Comparing methods with experiment: lattice constant c

double perovskite Sr2CuWO6. Calculations give 8.604 Å with r2SCAN, 8.465 Å with LDA and 8.667 Å with PBE. Measurements give 8.415 Å (diffraction) and 8.398 Å (diffraction).

LiMnAs (P4/nmm). Calculations give 6.039 Å with PBEsol. Measurements give 6.179 Å (neutron powder diffraction).

Ti4O5 (I4/m). Calculations give 4.173 Å with PBE and 4.144 Å with r2SCAN. Measurements give 4.156 Å (tetragonal, phase stable below 720 C, X-ray diffraction).

Eu4Bi2O (I4/mmm). Calculations give 16.72 Å with PBEsol. In the lab it is 17.367 Å.

PtO2 (P63mc). Calculations give 8.308 Å with r2SCAN+D3(BJ) and 8.442 Å with PBE+D3(BJ). In the lab it is 8.32 Å (powder).

MoNiP (P-62m). Calculations give 3.747 Å with PBE, 3.735 Å with r2SCAN and 3.707 Å with PBEsol. Experiment gives 3.704 Å (diffraction) and 3.668 Å (Fe2P type, 298 K, powder X-ray diffraction).

EuCu2Sb2 (P4/nmm). Calculations give 10.77 Å with PBE+U. In the lab it is 10.824 Å (XRD).

Th2Al (I4/mcm). Calculations give 5.628 Å with r2SCAN. In the lab it is 5.857 Å (CuAl2 type), 5.86 Å (tetragonal, X-ray diffraction), 5.839 Å (83 K) and 5.861 Å (CuAl2 type).

SrZnPF (P4/nmm). Calculations give 8.913 Å with PBEsol, 9.053 Å with HSE06 and 9.072 Å with PBE. Measurements give 9.011 Å.

Ag3BO3 (R32). Calculations give 3.181 Å with r2SCAN. In the lab it is 3.381 Å (single crystal, X-ray diffraction).

MgCeSn2 (I-42m). Calculations give 12.15 Å with PBEsol. Experiment gives 12.313 Å (single crystal, single-crystal X-ray diffraction).

NdCoAsO (P4/nmm). Calculations give 8.162 Å with PBEsol. In the lab it is 8.317 Å, 8.277 Å (polycrystal, X-ray diffraction) and 8.312 Å (tetragonal ZrCuSiAs type, 30 K, powder neutron diffraction).